When PbCdSTe (R3m, #160) is calculated with LDA, the volume is 32.8 Å³ per atom.
When NiP (Cmcm, #63) is calculated with SevenNet-0 (machine-learned potential), the volume is 12.6 Å³ per atom. Measurements on NiP (Pbca) find a volume of 12.72 Å³/atom (diffraction).
When Ca2La2Pd2CuAg (Cm, #8) is calculated with HSE06, the volume is 25.9 Å³ per atom.
We ran rev-vdW-DF2 on W2TiMoTe8 (P3m1) (+0.8% uniaxial strain along [1-100]) and found that its volume is 25.9 Å³ per atom.
When ZnSnAs2 (Pmm2, #25) is calculated with r2SCAN, the volume is 25.3 Å³ per atom. In experiments on ZnSnAs2 (I-42d), the volume is 25.04 Å³/atom (diffraction).
When Pt2NiAgCo8 (P2/m) is calculated with PBEsol, the volume is 11.8 Å³ per atom.
When CoSe2 (C2/m, #12) (pressure: 3 GPa) is calculated with HSE06, the volume is 16.4 Å³ per atom. Experimentally, CoSe2 (Pa-3) at ambient pressure has a volume of 16.76 Å³/atom (diffraction).
When KBa2BiO5 (Immm, #71) is calculated with PBEsol, the volume is 18.5 Å³ per atom.